HSE06 run on orthorhombic AgPS [Pnma] finished: unit-cell parameter a = 12.02 Å, lattice constant b = 3.546 Å, c lattice constant = 5.917 Å, crystallographic density D_x = 4.501 g/cm3, ⟨d_NN⟩ = 2.192 Å, shortest Ag–neighbor distance in the first coordination shell = 2.444 Å
WC run on GaSb-I, at 3 gigapascals finished: calculated band gap = 0.24 eV [experiment: GaSb (F-43m) at ambient pressure: band gap 0.8 eV (80 K, optical absorption edge)]
rVV10 run on monoclinic Li₂TeIBr₅ [Cm], uniaxial [100] strain of +2%, laterally clamped finished: strain energy E_s = 1.366 meV atom⁻¹, uniaxial stress (tension positive) = 0.728 GPa
HSE06 run on trigonal In₄GaAlAs₆ (indium gallium aluminum arsenide) [P3m1] finished: calculated min. direct gap = 0.608 eV